Computed values

rhombohedral Cu5Ge2 (space group #166), -3.6% biaxial strain in the (0001) plane, other dimensions held
functional: DFT (PBE)
theoretical band gap: 0.00 eV

In2Ga2AlSb5 (space group R3m)
functional: PET-OMat-S (machine-learned potential)
volume: 32.7 Å^3/atom

cubic lithium tungsten oxide (Li2WO4) (space group #227), -1.2% biaxial strain in the (001) plane
functional: DFT (PBEsol)
minimum optical phonon frequency ω_min at the Γ point (imaginary modes negative): 96.31 1/cm
mean high-frequency relative permittivity: 3.453

AuGaBr4 (space group C2/m), at 3 GPa
functional: PBE+D3
volume: 25.7 Å^3/atom

MoPtSe4 (space group P-6m2)
functional: rVV10
DOS near E_F (about ±0.2 eV): 0.569 states/eV per atom

cubic SrTiO3 (space group Pm-3m), -1.2% uniaxial strain along [110]
functional: MACE-MPA-0 (machine-learned potential)
volume: 12.2 Å^3/atom
experiment: unstrained SrTiO3 (Pm-3m): volume 11.91 Å³/atom (diffraction)

tetragonal SnGe (space group #119)
functional: DFT (PBE)
formation energy from the elements: 0.16 eV per atom

InAlSb2 (space group P-4m2)
functional: PET-MAD-S 1.6+D3(BJ) (machine-learned potential)
minimum optical phonon frequency ω_min at the Γ point (imaginary modes negative): 45.94 1/cm

tetragonal BST 50/50 (BaSrTi2O6) (space group #123)
functional: MACE-MPA-0 (machine-learned potential)
volume: 12.7 Å^3/atom

B2 IrAl (space group Pm-3m)
functional: DFT (LDA)
avg. Fermi velocity v_F: 4.470 10⁵ m/s

monoclinic Sn8S3Se3Te2 (space group #6), on the lattice of Ge8S3Se3Te2
functional: rev-vdW-DF2
mean nearest-neighbour (NN) spacing: 2.706 Å
mean first-shell distance at the Sn site: 2.744 Å

hexagonal zirconium(III) chloride (ZrCl3) (space group #193), +1.6% biaxial strain in the (0001) plane
functional: r2SCAN+D3(BJ)
volume: 27.0 Å^3/atom
experiment: unstrained ZrCl3 (C2/m): volume 40.84 Å³/atom (diffraction)

half-Heusler ZrCoAs
functional: DFT (r2SCAN)
harmonic mean of the directional hole effective masses: 1.167 m₀
Hill-averaged shear modulus G_H: 90.56 GPa
aggregate Young's modulus Y (VRH): 229.6 GPa
C11: 299.6 GPa
C12: 97.11 GPa

ScAsSe2Te, nanosheet, on the lattice of ScSbSe2Te
functional: PET-OMAD-S (machine-learned potential)
remark: without LO-TO splitting
highest Γ-point phonon frequency: 251 1/cm

monoclinic Li2MnO3
functional: mBJ
remark: doubtful: the k-points may have missed a band edge, or a crossing of bands
electron band mass: 8.15 m₀

WC-type molybdenum monophosphide, -3% biaxial strain in the (10-10) plane
functional: vdW-DF-cx
remark: without LO-TO splitting
highest Γ-point phonon frequency: 436 1/cm
experiment: unstrained MoP (P-6m2): highest zone-centre phonon 409 cm⁻¹ (single crystal, Raman at room temperature)